Simulation summary

DFT (PBE) predicts that IrIn6Sn2O8 [Fm-3m] has a V/N of 17 Å^3/atom.
DFT (PBEsol) predicts that Co4B3 [C2/c] (under uniaxial strain of -3% in the [010] direction) has a V/N of 8 Å^3/atom.
r2SCAN+D3(BJ)-ATM gives TiSi2O6 [C222] (at 3 GPa) a V/N of 15 Å^3/atom.
SevenNet-0 (machine-learned potential) gives ordered Mg0.5Zn0.5O [Pm] a V/N of 12 Å^3/atom.
In experiments on unstrained Y2Si2O7 (C2/m), the volume is 12.91 Å³/atom (100 K, diffraction). DFT (PBE) predicts that thortveitite-type yttrium pyrosilicate (under uniaxial strain of +0.5% in the [001] direction) has a V/N of 13 Å^3/atom.
Measurements on FePt (P4/mmm) find a volume of 13.70 Å³/atom (diffraction). DFT (PBEsol) gives iron platinum (FePt) [R-3m] a V/N of 14 Å^3/atom.
DFT (PBE) gives Mn3CuZn4 [Im-3m] (biaxially strained by -2% in the (111) plane) a V/N of 13 Å^3/atom.
DFT (PBE) predicts that Sr5Ni14B10 [Fmmm] has a V/N of 12 Å^3/atom.